Simulation summary

Task: estimate the r2SCAN result for Sr2ScPd4Sb3 (P-4m2).
Answer: volume 23 Å³ per atom

Q: What does r2SCAN+rVV10 give for C22H16O2 (P1)?
A: The volume is 9 Å³ per atom.

Q: What does r2SCAN give for La2Rh4AuGe3 (P-4m2)?
A: The volume is 19 Å³ per atom.

Task: estimate the r2SCAN result for CrRh5Ir2 (I4/mmm).
Answer: volume 14 Å³ per atom

Q: What does r2SCAN give for Ti4C2AsP (P-6m2)?
A: The volume is 13 Å³ per atom.

Q: What does r2SCAN give for Na2CoMn2S6 (C2/m)?
A: The volume is 19 Å³ per atom.

Task: estimate the r2SCAN+rVV10 result for Rh2Se (Cmcm).
Answer: volume 18 Å³ per atom

Q: What does r2SCAN give for Ca2NiCu4Ga3 (P-4m2)?
A: The volume is 17 Å³ per atom.

Task: estimate the r2SCAN+rVV10 result for SbNSe (P21/c).
Answer: volume 33 Å³ per atom

Task: estimate the r2SCAN+rVV10 result for C18H24Br4I2S8 (C2/m).
Answer: volume 14 Å³ per atom

Task: estimate the r2SCAN result for mercury (R-3m).
Answer: volume 27 Å³ per atom
Experimentally, it has a volume of 23.35 Å³/atom (diffraction).

Q: What does r2SCAN+U give for MgMnO2 (P21/m)?
A: The volume is 10 Å³ per atom.